Simulation summary

Q: What does PET-OMat-S (machine-learned potential) give for monoclinic HfTiV2O8 in Pm?
A: The bulk modulus is 65 GPa.

Task: estimate the DFT (PBEsol) result for orthorhombic SmLaRh2Pt2 in Imm2.
Answer: lattice constant a 5.367 Å, lattice constant b 5.406 Å, lattice constant c 7.617 Å, density 13.30 g/cm³, mean distance to the nearest neighbour 2.838 Å and shortest distance from Sm to its first shell of neighbours 3.147 Å

Q: What does DFT (PBEsol) give for orthorhombic NbTiMoN3 in Amm2 (under biaxial strain of +0.8% in the (001) plane)?
A: The volume is 10.1 Å³ per atom.

As measured, unstrained HfN (Fm-3m) has a band gap of 0 eV (a metal, no gap).
Task: estimate the DFT (PBEsol) result for HfN in P63/mmc (-0.8% uniaxial strain along [0001]).
Answer: calculated band gap 0.00 eV

Task: estimate the DFT (PBEsol) result for rhombohedral SnSi7C8 in R3m (sheared by +2.4% between the [0001] and [1-100] axes).
Answer: mean distance to the nearest neighbour 1.893 Å, shortest distance from C to its first shell of neighbours 1.841 Å and longest distance from C to its first shell of neighbours 2.048 Å

Task: estimate the DFT (PBEsol) result for orthorhombic Pd2GeSi in Pmc2_1 (-2% uniaxial deformation along [001]).
Answer: energy relative to the unstrained cell 3.468 meV/atom and uniaxial stress, positive in tension -3.639 GPa

Q: What does r2SCAN+rVV10 give for trigonal In3GaSe2S2 in P3m1 (-3% biaxial strain in (0001), no Poisson relaxation) (remark: without LO-TO splitting)?
A: The top optical phonon is 314 cm⁻¹.

Q: What does DFT (r2SCAN) give for cubic Ti3Ga in Fm-3m?
A: The density of states within about 0.2 eV of the Fermi level is 0.782 states/eV per atom, the mean Fermi velocity is 2.865 10⁵ m/s, the spin polarisation near the Fermi level is -26.09 % and the largest spin moment on one atom is 1.353 μB.